tellurium(IV) oxide (P212121), substitutional Si impurity at the Te site, 1/8 substitution
functional: LDA
computed widest gap near the Fermi level: 2.930 eV
computed gap between filled and empty levels: 2.930 eV
expt.: undoped TeO2 (P43212): band gap 3.69 eV (powder, 295 K, diffuse reflectance)